Calculated properties

- CuGaSTe (R3m), (112̄0) face, 6.0 Å film: PBE+D3(BJ) ionization potential 4.89 eV
- ordered Mg₀.₅Zn₀.₅Se (P6₃mc), (101̄0) face, 3.6 Å film: AM05 ionization potential 5.94 eV
- orthorhombic GeS, two-dimensional structure, 2 layers: rev-vdW-DF2 ionization potential 5.10 eV [experiment: GeS (orthorhombic (GeS-type, Pnma)): ionisation energy 5.7 eV (photoemission)]
- layered hexagonal AlN, (0001) face, 14.6 Å film: HSE06@PBE ionization potential 6.00 eV [experiment: AlN (P63mc): ionisation energy 9.5 eV (air-exposed epitaxial film, unchanged after sputter and anneal, synchrotron ARUPS)]
- Cd5S4Se (R3m), (11-20) surface, 8.3 Å film: r²SCAN ionization potential 6.19 eV
- In4AlP4Sb (I-4), (100) surface, 18.7 Å film: GGA-PBEsol ionization potential 4.65 eV
- Ga₂AlP₃ (I4̄m2), (100) face, 7.7 Å film: HSE06@PBE ionization potential 5.96 eV
- Pb5S4Te (C2/m), (010) surface, 4.3 Å film: r²SCAN ionization potential 4.96 eV
- epsilon-InSe (P6̄m2), two-dimensional structure, 1 layer: vdW-DF2 ionization potential 6.15 eV
- ordered HfS₀.₅Se₁.₅ (Pm), two-dimensional structure, 2 layers: r2SCAN+rVV10 (remark: doubtful) ionization potential 6.03 eV
- molysite (FeCl₃) (R3̄), two-dimensional structure, 1 layer: LDA (remark: not the ground state) ionization potential 7.08 eV
- RbSbF6 (R-3), (11-20) surface, 3.9 Å film: r2SCAN+D3(BJ)-ATM ionization potential 9.99 eV
- HfSSe (C2/m), two-dimensional structure, 1 layer: rev-vdW-DF2 ionization potential 6.09 eV
- GeBi₂Te₄ (R3̄m), two-dimensional structure, 1 layer: rev-vdW-DF2 ionization potential 5.37 eV
- LuNbO₄ (P2₁), (001) face, 16.0 Å film: LAK ionization potential 4.11 eV
- ordered Hg₀.₅Zn₀.₅Se₀.₅Te₀.₂₅S₀.₂₅ (R3m), (112̄0) face, 4.3 Å film: GGA-PBE ionization potential 5.60 eV
- rhombohedral Bi₂Se₃ (R3̄m), two-dimensional structure, 1 layer: HSE06@PBE ionization potential 6.28 eV
- AlVC₂ (P6₃mc), (112̄0) face, 6.6 Å film: GGA-PBEsol ionization potential 4.62 eV
- ZnSe, (110) face, 8.0 Å film: r²SCAN ionization potential 5.99 eV [experiment: ionisation energy 6.82 eV ((110) face, photothreshold)]
- InGaS3 (Cm), (010) surface, 3.8 Å film: GGA-PBE ionization potential 6.20 eV
- monoclinic AlNbO₄, (100) face, 17.4 Å film: r²SCAN ionization potential 8.01 eV
- ordered Sb₂Se₁.₅Te₁.₅ (C2/m), (010) face, 8.3 Å film: r2SCAN+D3(BJ) ionization potential 4.94 eV
- Ge3Si (P63mc), (10-10) surface, 10.2 Å film, hydrogen-capped: LDA ionization potential 4.52 eV
- stishovite (SiO₂) (P4₂/mnm), (110) face, 9.0 Å film: PBE+D3 ionization potential 7.76 eV [experiment: SiO2 (amorphous): ionisation energy 9.4 eV]